DFT results

Task: estimate the DFT (PBE) result for CoCu (space group Pmm2) (-1.5% biaxial strain in the (001) plane).
Answer: net spin moment 0.76 Bohr magnetons per atom

Q: What does PW91 give for ScBa2TaO6 (space group Pmm2)?
A: The volume per atom is 14.3 Å3/atom.

Task: estimate the RPBE result for ordered Cd0.5Zn0.5O (space group P-4m2, tetragonal).
Answer: volume per atom 14.9 Å3/atom

Task: estimate the DFT (PBE) result for monoclinic caustic soda (-0.8% strain applied along the [001] axis).
Answer: volume per atom 11.1 Å3/atom
In experiments on unstrained NaOH (P21/m), the volume is 10.98 Å³/atom (diffraction).

Task: estimate the TPSS result for BaSrTiPbO6 (space group Pmm2, orthorhombic) (+2.4% (001) biaxial strain, out-of-plane dimension fixed) (remark: doubtful).
Answer: hole conductivity effective mass (directional harmonic mean) 1.248 mₑ

Q: What does r2SCAN meta-GGA give for lead zirconate titanate 50/50 (space group P4mm, tetragonal)?
A: The volume per atom is 13.8 Å3/atom.

Task: estimate the r2SCAN meta-GGA result for Zn2SSe (space group P-4m2).
Answer: theoretical smallest valence-to-conduction band gap at the same k-point 2.234 eV

Q: What does MACE-MPA-0 (machine-learned potential) give for Ag2TaNbO6 (space group R3, rhombohedral) (biaxial ε_∥ = +1.5%, (0001) plane)?
A: The strain energy E_s is 3.813 meV atom⁻¹ and the mean in-plane stress (negative in compression) is 3.111 GPa.

Task: estimate the PBE0@PBE result for Mg7PbSe6Te2 (space group Amm2, orthorhombic).
Answer: theoretical band gap 3.10 eV

Q: What does PET-OMAD-S (machine-learned potential) give for ordered Ga0.5Al0.5P (space group R3m, rhombohedral)?
A: The second-order elastic constant C44 is 32.83 GPa.

Q: What does DFT (PBE) give for YBiAl2O6 (space group R32, rhombohedral)?
A: The density is 6.927 g/cm3, the mean nearest-neighbor separation is 1.999 angstrom, the lattice parameter a is 5.363 angstrom, the cell parameter along the c axis is 12.93 angstrom and the average of the 12 shortest interatomic distances from the Y site is 2.678 angstrom.

Task: estimate the DFT (PBE) result for Rb2PtS2 (space group Immm, orthorhombic) (biaxial ε_∥ = +1.5%, (001) plane).
Answer: strain energy E_s 3.281 meV atom⁻¹ and mean in-plane stress (negative in compression) 1.350 GPa

Q: What does DFT (PBE) give for BaPbO2 (space group P4/mmm, tetragonal)?
A: The lowest zone-centre optic mode frequency (negative when imaginary) is -235.8 cm⁻¹.

Task: estimate the PET-OMAD-S (machine-learned potential) result for W2MoSi6 (space group C222, orthorhombic) (biaxial ε_∥ = +3%, (001) plane).
Answer: strain energy E_s 25.15 meV atom⁻¹ and mean in-plane stress (negative in compression) 9.475 GPa

Q: What does MACE-MPA-0 (machine-learned potential) give for C54 titanium disilicide (biaxial ε_∥ = +2%, (001) plane)?
A: The strain energy E_s is 9.244 meV atom⁻¹ and the mean in-plane stress (negative in compression) is 5.268 GPa.

Task: estimate the MACE-MPA-0 (machine-learned potential) result for Pb3Hf2SnO9 (space group P3m1).
Answer: G_H 64.75 GPa, modulus of elasticity (Hill average) 166.7 GPa, second-order elastic constant C11 240.0 GPa, second-order elastic constant C12 93.92 GPa, second-order elastic constant C13 76.59 GPa and second-order elastic constant C33 205.7 GPa